Computed values

1. B3 Cd4 Lu1 O10 (Cm): BLYP computed E_gap 1.88 eV
2. Ca1 O1 S1 Zn1 (P6₃mc): BLYP computed E_gap 2.54 eV; vs lab value: band gap = 4.27 eV (powder, diffuse reflectance)
3. Cs2SnP2Se6 (P21/c), on the r2SCAN+rVV10 structure: r2SCAN0 computed E_gap 3.60 eV; vs lab value: band gap = 2.06 eV (monoclinic)
4. Ag1 I2 O8 V1 (Pccn): r2SCAN+D4 computed E_gap 1.48 eV
5. trirutile-type MgTa₂O₆: PBE0 computed E_gap 5.22 eV; vs lab value: optical gap = 4.28 eV (at an unstated temperature, from the absorption edge in transmission, on a single crystal)
6. LiZnN (F-43m), on the r2SCAN structure: G₀W₀@r2SCAN computed E_gap 2.00 eV; vs lab value: band gap = 1.91 eV (at an unstated temperature)
7. gallium tin selenide Ga₄SnSe₇ (Pc): r2SCAN+rVV10, corrected for spin-orbit coupling computed E_gap 2.12 eV; vs lab value: band gap = 2.55 eV
8. cesium mercury sulfide Cs₂Hg₆S₇ (P4₂nm): r2SCAN, corrected for spin-orbit coupling computed E_gap 0.92 eV; vs lab value: band gap = 1.63 eV (single crystal, direct, undoped)